Computed values

crystal	symmetry	theory	remark	result	measured
zinc aluminate spinel	-	B3LYP	of the electrons alone, at long wavelengths	real part of the refractive index 1.77; refractive index anisotropy (Δn) 0.000	refractive index = 1.805 (at 589 nm)
Zn$_2$MoO$_7$Se	P2$_1$	DFT-r2SCAN	-	cell length a 5.151 Å; lattice parameter b 8.328 Å; lattice parameter c 7.225 Å; unit-cell angle β 98.64 degrees	-
cotunnite-type PbBr2	Pnma	DFT-HSE06	-	calculated E$_g$ (direct) 4.14 eV	optical gap = 3.93 eV (8 K, two-photon excitation spectroscopy)
K$_2$CeP$_2$O$_8$	I4$_1$/amd	r²SCAN+D4	-	atomic volume 16 A^3/atom	volume = 15.86 Å³/atom (diffraction)
B20 MnSi	P213	revTPSS	-	atomic volume 11 A^3/atom	volume = 11.82 Å³/atom (diffraction)
CsCl-type cesium iodide	Pm$\bar{3}$m	DFT-r2SCAN	-	cell length a 4.617 Å	a = 4.567 Å (CsCl type, powder, 300 K, X-ray diffraction)
tetragonal CsPb2Br5	I4/mcm	r²SCANh	-	elastic stiffness coefficient c$_{33}$ 15.2 GPa; elastic stiffness coefficient c$_{44}$ 8.6 GPa; elastic stiffness coefficient c$_{66}$ 15.6 GPa	-
lutetium nickel borocarbide	I4/mmm	optB88-vdW	-	E$_{form}$ -0.5 eV/atom	-
zinc-blende copper(I) bromide	-	DFT-PBE	-	atomic volume 23 A^3/atom	volume = 23.09 Å³/atom (diffraction)
potassium triniobate	Cmcm	BLYP	-	highest phonon frequency as q → 0 including the nonanalytic term 947 cm-1	-
orthorhombic europium(III) fluoride	-	optB86b-vdW	-	E$_{form}$ -3.8 eV/atom	formation enthalpy = -1571 kJ/mol (298 K)
K2Zn(CN)4	Fd-3m	BEEF-vdW	-	G (polycrystalline average) 4.15 GPa; isotropic Young's modulus 11.6 GPa; ν (polycrystalline) 0.393; elastic stiffness coefficient c$_{11}$ 25.1 GPa; elastic stiffness coefficient c$_{12}$ 14.4 GPa; elastic stiffness coefficient c$_{13}$ 14.4 GPa	-